Simulation summary

* Ca₃PBr₃ [Pm3̄m]: WC hole effective mass (harmonic mean over directions) 0.397 m_e
* cesium hexafluorotitanate(IV) [Fm3̄m]: DFT (PBEsol) volume 20.0 Å³ per atom [experiment: Cs2TiF6 (P-3m1): volume 18.59 Å³/atom (295 K, diffraction)]
* Mg2ZnBN3 [P63/mmc]: mTASK electron effective mass 0.24 m_e
* Ta₂NbV₃Mn₆ [Cmmm]: mBEEF calculated E_gap 0.00 eV